DFT results

With PBEsol, we obtain for In$_{6}$N$_{5}$P in P3m1 a calculated band gap of 0.00 eV.

With PBE, we obtain for R-niobium pentoxide in C2/m (+1.5% [010] uniaxial strain) a calculated band gap of 2.11 eV. When unstrained Nb2O5 (phase not stated) is measured, the band gap is 3.49 eV (approximate).

With PET-MAD-S 1.6 (machine-learned potential), we obtain for Nb2O2F3 in C2/c (+2% biaxial strain in the (001) plane) an energy relative to the unstrained cell of 4.387 meV/atom and a mean in-plane stress, positive in tension of 2.801 GPa.

Calculations on NbTaN$_{2}$ in Imm2 ((001) plane strained biaxially by +3%) with GW (G0W0 from PBE) yield a calculated band gap of 0.72 eV.

With r²SCAN, we obtain for Ge in Ia-3 (-1.5% biaxial strain in the (110) plane) a volume of 20.7 Å³ per atom. As measured, unstrained Ge (Fd-3m) has a volume of 22.63 Å³/atom (diffraction).

With r²SCAN, we obtain for InGaAl4As6 in C222 (+2.4% biaxial strain in the (001) plane) a lattice constant a of 5.888 Å, a lattice constant b of 17.60 Å, a lattice constant c of 5.615 Å, a density of 4.234 g/cm³, a mean distance to the nearest neighbour of 2.493 Å and a shortest distance from In to its first shell of neighbours of 2.628 Å.

Calculations on xenotime YPO4 in I41/amd with HSE06@PBE yield a calculated band gap of 7.86 eV. In the lab, YPO4 (I41/amd) shows an optical gap of 8.55 eV (powder, 7 K, exciton peak in VUV luminescence excitation spectrum).

Calculations on Al$_{2}$NbCs$_{3}$C$_{3}$ in P$\bar{6}$2m with WC (remark: doubtful: it includes the strain energy of another functional's geometry) yield a formation energy of 0.48 eV per atom.

With PBEsol, we obtain for PtCuCoTi in P4mm (remark: doubtful) a density of states within about 0.2 eV of the Fermi level of 0.527 states/eV per atom, a mean Fermi velocity of 2.212 10⁵ m/s, a Drude plasma energy (mean over directions) of 2.574 eV and a Drude plasma energy (in the basal plane) of 2.967 eV.

Calculations on Cd3HgSTe3 in Pm with PBEsol yield a shortest distance from S to its first shell of neighbours of 2.520 Å and a longest distance from S to its first shell of neighbours of 2.644 Å.

With PBE, we obtain for CuAg$_{2}$Co in Pmm2 ((001) plane strained biaxially by +3%) a density of states within about 0.2 eV of the Fermi level of 0.995 states/eV per atom, a spin polarisation near the Fermi level of -71.15 % and a largest spin moment on one atom of 1.716 μB.

With rSCAN, we obtain for NbW$_{2}$ in I4/mmm (at the lattice parameters of W$_{2}$Mo) a calculated band gap of 0.00 eV.

Calculations on Hf$_{4}$SSe$_{6}$Te in P3m1 (-1.5% [1$\bar{1}$00] uniaxial strain) with PBE+D3(BJ) yield a calculated band gap of 0.00 eV.

With vdW-DF-C09, we obtain for lead bromide in Pnma (at the lattice parameters of PbCl$_{2}$) a calculated band gap of 2.79 eV.

Calculations on an atomically thin sheet of molybdenum disulfide (biaxially strained in plane by -1.2%) with PBEsol yield an ionization potential of 5.88 eV.

With PBE, we obtain for Mn$_{3}$CoB$_{2}$ in Fmm2 a density of states within about 0.2 eV of the Fermi level of 1.132 states/eV per atom, a spin polarisation near the Fermi level of 49.94 % and a largest spin moment on one atom of 1.247 μB.

With r²SCAN, we obtain for MgCd2ZnS4 in P3m1 (-1% uniaxial strain along [1-100]) a mean electron effective mass of 0.20 electron masses.

With PW91, we obtain for AgRbS in I4/mmm (remark: doubtful: it includes the strain energy of another functional's geometry) a formation energy of -0.72 eV per atom.

Calculations on Cu$_{7}$InO$_{4}$ in C2/m (+0.5% [001] uniaxial strain) with PBE yield a volume of 14.7 Å³ per atom.

With PBE+D3(BJ), we obtain for wurtzite copper(I) iodide in P6$_{3}$mc an energy relative to the zinc blende structure of 2.97 meV/atom.

With PBE, we obtain for cubic Laves phase Co$_{2}$Nb ((001) plane strained biaxially by +1.5%) a net magnetic moment of 0.14 μB per atom.

With PBEsol, we obtain for titanium dioxide in P6$_{2}$22 a lattice constant a of 5.713 Å, a lattice constant c of 6.275 Å, a density of 2.243 g/cm³, a mean distance to the nearest neighbour of 1.808 Å, a shortest distance from O to its first shell of neighbours of 1.808 Å and a longest distance from O to its first shell of neighbours of 1.808 Å. When TiO2 (rutile, P42/mnm) is measured, the density is 4.26 g/cm³ (specific gravity).

With PBE, we obtain for RuCaO$_{2}$Se in P4/mmm (at 15 GPa) (remark: doubtful) a net magnetic moment of 0.08 μB per atom.

Calculations on Ni$_{4}$Pt in R$\bar{3}$m (+2% biaxial strain in (0001), no Poisson relaxation) with rVV10 yield a density of states within about 0.2 eV of the Fermi level of 1.667 states/eV per atom, a spin polarisation near the Fermi level of -77.19 % and a largest spin moment on one atom of 0.762 μB.

With PBEsol, we obtain for calcium hydride in Fm$\bar{3}$m (at 4.5 GPa) a lowest optical phonon at the zone centre (negative if imaginary) of 783.5 cm⁻¹.

With r²SCAN, we obtain for MoTi$_{2}$TaCN$_{3}$ in P3m1 a density of states at the Fermi level of 0.333 states/eV per atom, a spin polarisation near the Fermi level of -13.22 % and a largest spin moment on one atom of 0.561 μB.

Calculations on Cu$_{5}$AgCl$_{6}$ in P3m1 (+0.75% [11$\bar{2}$0] uniaxial strain) with LDA yield a mean transverse strain of -0.303 %.

Calculations on InGa2Al2P5 in Imm2 (-3.6% biaxial strain in the (010) plane) with GFN1-xTB (tight binding) yield an energy relative to the unstrained cell of 26.11 meV/atom and a mean in-plane stress, positive in tension of -5.224 GPa.

With LDA (VWN), we obtain for Ni$_{2}$FeGe in P4/mmm (+2% biaxial strain in (001), no Poisson relaxation) (remark: not the ground state) a net magnetic moment of 0.58 μB per atom.

With LDA, we obtain for MgCdPF in P$\bar{6}$m2 a volume of 19.6 Å³ per atom.

Calculations on MnCdTe$_{2}$ in Pmn2$_{1}$ with LDA (remark: not the ground state) yield a largest spin moment on one atom of 4.698 μB.

With PET-OMat-S (machine-learned potential), we obtain for Ta4NbCr3C4 in Pm (+1.8% shear strain between [001] and [010]) an energy relative to the unstrained cell of 1.849 meV/atom and a shear stress of 2.586 GPa.